Computed values

Formula	Symmetry	System	experimental value	Method	Remark	Cell volume per atom [Å3/atom]
tetragonal CaAuIn3	I4mm	-	-	SOGGA	-	24.4
BaSBr	Immm	-	-	PBEsol	-	34.2
triclinic AgC2Se2O6F6	P-1	-	-	r2SCAN+D3(BJ)	-	14.7
rhombohedral LaFCl2	R3m	-	-	vdW-DF-cx	-	23.7
monoclinic C7H4F2Se	P2_1/m	-	-	rVV10	-	13.4
tetragonal Ti5Fe4Rh	P4/mmm	-	-	AM05	-	12.7
orthorhombic MgHgZn3Te5	Imm2	-	-	PET-MAD-S 1.6 (machine-learned potential)	-	30.8
orthorhombic TaTi3Co12	Immm	under an applied pressure of 3 GPa	-	r2SCAN	doubtful	11.8
tetragonal Pd5PbSb	P4/mmm	-	-	r2SCAN	-	17.9
tetragonal Hf4ZrN4	I4/m	-0.5% (001) biaxial strain	-	HSE06	-	12.8
C50H60N4S2	P-1	at 4 GPa	C50H60N4S2 (P-1) at ambient pressure: volume = 9.71 Å³/atom (293 K, diffraction)	r2SCAN+D4	-	7.5
rhombohedral Ti3MoCu3	R3m	under an applied pressure of 1.5 GPa	-	r2SCAN	-	14.5